DFT results

When InGa₂AlO₆ in Cm (at 6 GPa) is calculated with DFT (PBE), the average volume per atom is 10.7 Å³ per atom.
When Mg₄SSeTe₂ in Imm2 is calculated with PET-OMAD-S (machine-learned potential), the average volume per atom is 22.4 Å³ per atom.
We ran DFT (PBEsol) on Ga₅N₂As₃ in C2 (-2% biaxial strain in the (100) plane) and found that its average volume per atom is 16.9 Å³ per atom.
We ran DFT (PBEsol) on SnSi3 in Fmm2 (+3% uniaxial strain along [001]) and found that its average volume per atom is 24.8 Å³ per atom.
When HfSi₅C₃Ge₃ in Pm is calculated with DFT (PBEsol), the average volume per atom is 15.2 Å³ per atom.
When BaCaTiSnO₆ in I4̄ is calculated with SevenNet-0 (machine-learned potential), the average volume per atom is 13.1 Å³ per atom.
We ran MACE-MPA-0+D3(BJ) (machine-learned potential) on CdS in P6₃/mmc (-1% uniaxial strain along [11-20]) and found that its average volume per atom is 20.1 Å³ per atom. When unstrained CdS (F-43m) is measured, the volume is 24.81 Å³/atom (diffraction).
When MgZnO₂ in P4/mmm (+2% uniaxial strain along [100]) is calculated with rigid-ion Morse (force field), the average volume per atom is 9.4 Å³ per atom.
We ran DFT (r2SCAN) on GaAlPSb in Pm and found that its average volume per atom is 24.5 Å³ per atom.
When Ga₂AlAs₃ in P3m1 is calculated with DFT (PBEsol), the average volume per atom is 22.8 Å³ per atom.
We ran DFT (PBE) on Si₂N₂O in Cmc2₁ (-1% biaxial strain in the (001) plane) and found that its average volume per atom is 11.9 Å³ per atom. As measured, unstrained Si2N2O (Cmc21) has a volume of 11.82 Å³/atom (diffraction).
When HfPdAl in F4̄3m is calculated with DFT (r2SCAN), the average volume per atom is 19.6 Å³ per atom.
When Cd₃GeS₄ in R3m is calculated with DFT (r2SCAN), the average volume per atom is 20.6 Å³ per atom.
When hcp Au in P6₃/mmc is calculated with PET-OMat-S (machine-learned potential), the average volume per atom is 18.0 Å³ per atom. Experimentally, Au (P63/mmc) has a volume of 17.77 Å³/atom (diffraction).
We ran GFN1-xTB (tight binding) on Ga₃Al₂As₄Sb in R3m and found that its average volume per atom is 24.0 Å³ per atom.
We ran PET-MAD-S 1.6 (machine-learned potential) on Pb3Sn2Se5 in C2/m and found that its average volume per atom is 28.8 Å³ per atom.
When hcp Pd in P63/mmc (at 4.5 GPa) is calculated with DFT (PBEsol), the average volume per atom is 14.4 Å³ per atom. In the lab, Pd (Fm-3m) at ambient pressure shows a volume of 14.75 Å³/atom (diffraction).
When SiTa in P6₃/mmc is calculated with SevenNet-l3i5 (machine-learned potential) (remark: doubtful: it relaxed to a cell whose proportions differ from the given one's by over 8%), the average volume per atom is 16.4 Å³ per atom.
When GeSc₂Te₄ in I4̄m2 is calculated with SevenNet-0 (machine-learned potential), the average volume per atom is 29.6 Å³ per atom.
We ran rigid-ion Morse (force field) on rhombohedral BaTiO₃ (-1% uniaxial strain along [0001]) (remark: doubtful) and found that its average volume per atom is 12.7 Å³ per atom. In experiments on unstrained BaTiO3 (R3m), the volume is 12.84 Å³/atom (diffraction).
When MnCoNi₂ in Pmmm (-4.5% uniaxial strain along [001]) is calculated with DFT (PBE), the average volume per atom is 11.0 Å³ per atom.
When GaAlP₂ in P3m1 (+1.6% uniaxial strain along [0001]) is calculated with revPBE, the average volume per atom is 21.7 Å³ per atom.
We ran PET-MAD-S 1.6 (machine-learned potential) on TiMoSi₂ in Pmc2₁ (+1.5% biaxial strain in the (100) plane) and found that its average volume per atom is 14.4 Å³ per atom.
When SiGeO₄ in Cmmm is calculated with DFT (LDA), the average volume per atom is 8.4 Å³ per atom.
When NbMo₃S₈ in Pmm2 (-2.4% biaxial strain in the (010) plane) is calculated with r²SCAN+D3(BJ), the average volume per atom is 17.4 Å³ per atom.
We ran rev-vdW-DF2 on Sn₄SSe₂Te in Pmmm and found that its average volume per atom is 28.9 Å³ per atom.
When Sr₂GaNbO₆ in P4/mmm is calculated with PET-OMat-S (machine-learned potential), the average volume per atom is 13.0 Å³ per atom.
When TiPtS₂Se₂ in Pm is calculated with SevenNet-l3i5+D3(BJ) (machine-learned potential), the average volume per atom is 19.3 Å³ per atom.
We ran DFT (PBE) on TiGeO4 in P-4m2 and found that its average volume per atom is 10.3 Å³ per atom.
We ran PBE+U on KNiTiF₇ in Cmcm and found that its average volume per atom is 13.5 Å³ per atom.
When NiSi in Pmmn (+1.5% biaxial strain in the (001) plane) is calculated with PET-OMat-S (machine-learned potential), the average volume per atom is 11.8 Å³ per atom. In the lab, unstrained NiSi (Pnma) shows a volume of 12.15 Å³/atom (diffraction).
We ran DFT (PBEsol) on Ga₂AlAs₂Sb in Imm2 and found that its average volume per atom is 24.7 Å³ per atom.